DFT results

Q: What does r2SCAN+rVV10 give for Pr$_2$Pt$_8$B (P$\bar{6}$m2, hexagonal)?
A: The E$_{form}$ is -0.82 eV/atom.

Q: What does DFT-r2SCAN give for Pr$_4$O$_4$Se$_3$ (Amm2, orthorhombic)?
A: The mean atomic volume is 20.6 Å3/atom.
Experiment gives it a volume of 20.11 Å³/atom (293 K, diffraction).

Q: What does DFT-r2SCAN give for MgB8O6 (R-3m)?
A: The net magnetization is 0.00 μB/atom.

Q: What does DFT-HSE06 give for HgCdSbBr (Pmma, orthorhombic)?
A: The theoretical smallest direct band-gap energy E$_g$,dir is 1.89 eV.

Q: What does linear response in PBEsol give for Li$_2$IrN (Immm, orthorhombic)?
A: The λ$_{ep}$ is 0.33.

Task: estimate the DFT-r2SCAN result for YInO$_3$ (yttrium indium oxide) (R3c, rhombohedral).
Answer: ΔE vs. competing phases 46 meV/atom

Q: What does r2SCAN+rVV10 give for MgHgPO$_4$ (P1, triclinic)?
A: The mean atomic volume is 15.2 Å3/atom.

Q: What does DFT-r2SCAN give for TiNiP (Pnma)?
A: The E$_{form}$ is -1.13 eV/atom.